Simulation summary

1. ordered Hf0.25Ti0.75C (Pm-3m): rSCAN average volume per atom 11 Å^3/atom
2. Pd5AgTe (P4/mmm): DFT (LDA) average volume per atom 16 Å^3/atom
3. MgMn2NAs (Cmcm): DFT (r2SCAN) (remark: doubtful: a missing or small moment may come from starting with too little spin, or none) average volume per atom 12 Å^3/atom
4. Zn2SiO4 (Imma): hybrid DFT (HSE06) average volume per atom 10 Å^3/atom [observed: Zn2SiO4 (R-3): volume = 12.46 Å³/atom (diffraction)]
5. Ti4SiO (P2/m): hybrid DFT (HSE06) average volume per atom 14 Å^3/atom
6. α-SnO (P4/nmm), -1% uniaxial strain along [110]: HSE06+D3(BJ) average volume per atom 16 Å^3/atom [observed: unstrained SnO (P4/nmm): volume = 17.46 Å³/atom (diffraction)]
7. BaIrSnO6 (P312): DFT (LDA) (remark: not the ground state; doubtful) average volume per atom 15 Å^3/atom
8. Sc2B2AlN5 (R3m): MACE-MPA-0 (machine-learned potential) average volume per atom 9 Å^3/atom